When Y2AlBN4 (space group Cm) (at 10 GPa) is calculated with DFT (r2SCAN), the a is 10.72 Å, the b is 3.282 Å, the length of lattice vector c is 6.127 Å, the ρ is 4.647 g/cc, the ⟨d_NN⟩ is 1.764 Å and the min. Y–1NN distance is 2.134 Å. When Si5C4Ge (space group R3m) is calculated with PET-MAD-S 1.6 (machine-learned potential), the wavenumber of the lowest-lying optical phonon at the Brillouin zone centre (negative if imaginary) is 47.13 1/cm. When Ni (space group Fm-3m) is calculated with PW91, the electronic density of states near the Fermi level (within about 0.2 eV) is 1.674 states/eV per atom, the Fermi-surface average of v_F is 2.845 10⁵ m/s, the spin polarisation near the Fermi level is -79.54 % and the largest single-site spin moment (m_max) is 0.628 μB. In the lab, Ni (Fm-3m) shows an ordered moment of 0.6 μB (for Ni, reduced to saturation at 0 K). When In4S3Te3 (space group P2/m) is calculated with PBE+D3(BJ), the electronic density of states near the Fermi level (within about 0.2 eV) is 0.194 states/eV per atom, the isotropic shear modulus μ (Hill approximation) is 17.67 GPa and the Young's modulus (Voigt–Reuss–Hill average) is 45.40 GPa. When MnFe2CoNi8 (space group C2/m) (+2% uniaxial strain along [100], other dimensions held) is calculated with MEAM (force field), the ΔE vs. the undeformed cell is 4.117 meV atom⁻¹ and the applied uniaxial stress (σ > 0 for tension) is 5.699 GPa. When Li2NbBiO6 (space group R3) (-1% uniaxial strain along [0001]) is calculated with MACE-MPA-0 (machine-learned potential), the volume per atom is 12.3 A^3/atom. When HfNi12Ga3 (space group P4/mmm) is calculated with DFT-PBEsol (remark: doubtful), the electronic density of states near the Fermi level (within about 0.4 eV) is 0.765 states/eV per atom. We ran DFT-PBEsol on YInGaP3 (space group C2/m) and found that its ΔE_f is -0.42 eV atom⁻¹. We ran LDA (VWN) on SnReSSe3 (space group P3m1) and found that its electronic density of states near the Fermi level (within about 0.2 eV) is 0.577 states/eV per atom. When BaCaHf2O6 (space group Pmm2) is calculated with DFT (r2SCAN), the Debye temperature from elastic wave velocities is 468.4 K. We ran PET-OMAD-S (machine-learned potential) on WMoN2 (space group P3m1) and found that its wavenumber of the lowest-lying optical phonon at the Brillouin zone centre (negative if imaginary) is 92.71 1/cm. We ran DFT-PBEsol on Y3Sc2Ga3N8 (space group Cm) and found that its calculated band gap is 1.39 eV.